At the vdW-DF2 level, ordered Ti4Al0.5Ga2.5 (C2/m, #12) (remark: doubtful: it includes the strain energy of another functional's geometry) shows a formation energy of -0.23 eV atom⁻¹.
According to mTASK, Sc2AlN3 (I4/mmm, #139) has a directional harmonic mean hole mass ⟨1/m_h*⟩⁻¹ of 0.347 m₀.
According to vdW-DF-cx, CdSiAsP (I212121) has a conduction-band effective mass of 0.17 m₀.
At the r²SCAN level, a neutral Mn vacancy defect in Mn2ZnC (P6_3/mmc, #194) (supercell of 32 atoms) shows a DOS within ~0.4 eV of E_F of 0.402 states/eV per atom, a degree of spin polarisation around E_F of -30.57 %, a total spin magnetic moment of the cell of 35.52 μ_B and a largest local magnetic moment (spin contribution) of 2.634 μ_B.
At the GGA-PBEsol level, Cd on the Pd site (site 4 of 4) in ZrMn2Pd9 (P4/mmm, #123) (site fraction 1/18) shows a lattice constant a of 3.901 Å, a c-axis lattice parameter of 11.80 Å, an avg. dopant–NN distance (12 neighbors) of 2.817 Å and a volume change per atom of 1.380 %.
According to GGA-PBEsol, Pd3PtNi4Ge2Ti2 (I4mm, #107) (remark: doubtful: the cell and its end members may not have kept one structure) has a formation energy referenced to the P4mm phases of Pd2Ni2GeTi and Pt2Ni2GeTi of -20.62 meV per atom.
According to HSE, the (001) surface of Pt2AuAg8 (C2/m) (12.2 Å film) has a calculated electronic band gap of 0.00 eV.
According to GGA-PBEsol, the (11-20) surface of TlCrOsO6 (P312, #149) (5.1 Å thick film) has a largest local magnetic moment (spin contribution) of 0.798 μ_B.
According to CAM-B3LYP, wurtzite InAs (P63mc) has a calculated width of the largest electronic gap close to E_F of 2.618 eV and a calculated HOMO-LUMO gap of 2.618 eV. As measured, InAs (wurtzite, P63mc) has a band gap of 0.48 eV (nanostructure, 10 K, polarized photocurrent spectroscopy).
At the r2SCAN+SOC level, the (001) surface of LaIrIn2 (Cmcm) (16.3 Å film) (remark: doubtful: it includes the strain energy of another functional's geometry) shows a γ_surf of 1.12 J/m².
According to PET-OMat-S (machine-learned potential), Mo on the Ti site in TiCoNiGa (F-43m, #216) (site fraction 1/8) has an energy of substitution of 1.72 eV.
According to GGA-PBEsol, B on the Al site (site 1 of 4) in Ga4Al4N7As (Cm, #8) (site fraction 1/8) (remark: doubtful: this method may have relaxed the cell to another structure than the given one) has a DOS within ~0.4 eV of E_F of 0.053 states/eV per atom.
According to rVV10, vanadium on the W site (site 2 of 2) in WMoS3Se (P-6m2, #187) (site fraction 1/6) has an energy of substitution of -0.23 eV.
At the AM05 level, Co6Pd (R-3m, #166) shows a DOS within ~0.4 eV of E_F of 1.132 states/eV per atom, a degree of spin polarisation around E_F of -67.07 % and a largest local magnetic moment (spin contribution) of 1.744 μ_B.
At the r²SCAN level, La substituting for Sr (9-fold site) in Sr5MgZn2 (Fmmm) (1 in 20) shows a DOS within ~0.4 eV of E_F of 1.074 states/eV per atom.
According to r²SCAN, Ag on the Au site (site 1 of 2) in AuIn2 (P31m, #157) (site fraction 1/9) has an energy of substitution of 0.67 eV.
At the rVV10 level, a freestanding sheet of MgCd2Cl6 (C2/m, #12) (number of layers: 1) shows a conduction-band effective mass of 0.50 m₀.
At the WC level, neutral interstitial Bi in BaPtBiO6 (P312, #149) (27 atoms per supercell, pure elements as reference) (remark: doubtful: it includes the strain energy of another functional's geometry) shows a formation enthalpy of -2.62 eV.
At the r2SCAN+SOC level, a neutral Cd-on-Te antisite defect (site 1 of 2) in ordered CdS0.6Te0.4 (Cm, #8) (30 atoms per supercell, pure elements as reference) (remark: doubtful: it includes the strain energy of another functional's geometry) shows a formation enthalpy of 2.82 eV.
At the HSE level, Te on the S site in 2H-ZnS (5.56% Te doping) shows a lattice constant a of 3.862 Å, a c-axis lattice parameter of 6.326 Å, an avg. dopant–NN distance (4 neighbors) of 2.575 Å and a volume change per atom of 2.232 %.
According to GGA-PBEsol, LaRuNAs (P4/nmm, #129) (remark: without LO-TO splitting) has a highest optical phonon frequency at Γ of 641 cm-1.
According to r²SCAN, β-Cu2V2O7 (C2/c) (remark: not the ground state) has a B_0 of 80 GPa. Measurements on it find a bulk modulus of 53.9 GPa (single crystal, single-crystal X-ray diffraction in helium).
At the r²SCAN level, O on the N site (site 1 of 2) in Hf2ZrN2 (R3m, #160) (site fraction 1/14) shows a lattice constant a of 3.205 Å, a c-axis lattice parameter of 23.82 Å, an avg. dopant–NN distance (6 neighbors) of 2.310 Å and a volume change per atom of -0.241 %.
At the r²SCAN level, Mg6Ir4ZnCdSi4 (Cm, #8) shows a DOS within ~0.4 eV of E_F of 0.210 states/eV per atom and a formation energy referenced to the P3m1 phases of Mg3Ir2ZnSi2 and Mg3Ir2CdSi2 of 3.544 meV per atom.
According to DFT-LDA, the (001) surface of Sr3MgIn (Cmcm, #63) (5.8 Å thick film) has a DOS within ~0.2 eV of E_F of 0.820 states/eV per atom.
At the DFT-LDA level, the (10-10) surface of Cu5In (P-62m, #189) (15.9 Å thick film) (remark: doubtful: it includes the strain energy of another functional's geometry) shows a γ_surf of 2.17 J/m².
At the EAM (force field) level, NiPtCu12 (P-1, #2) shows a volume of 11.7 Å^3/atom.
At the HSE level, the (110) surface of chalcopyrite CuGaSe2 (4.0 Å thick film) shows an EA of 3.25 eV. When CuGaSe2 (I-42d) is measured, the electron affinity is 4 eV.
At the r²SCAN level, the (010) surface of AgF2 (Pbcn, #60) (15.9 Å thick film) shows a γ_surf of 0.86 J/m².
At the HSE level, a neutral Se interstitial in Be2Zn3SSe4 (I-4m2) (50-atom cell) shows a calculated width of the largest electronic gap close to E_F of 2.880 eV and a calculated HOMO-LUMO gap of 2.880 eV.
At the mTASK level, TiV5 (Cmmm, #65) shows a DOS within ~0.2 eV of E_F of 1.464 states/eV per atom.
According to vdW-DF2, Si on the As site in La2Pd2PAsO2 (P4mm, #99) (site fraction 1/4) (remark: doubtful: it includes the strain energy of another functional's geometry) has an energy of substitution of -0.04 eV.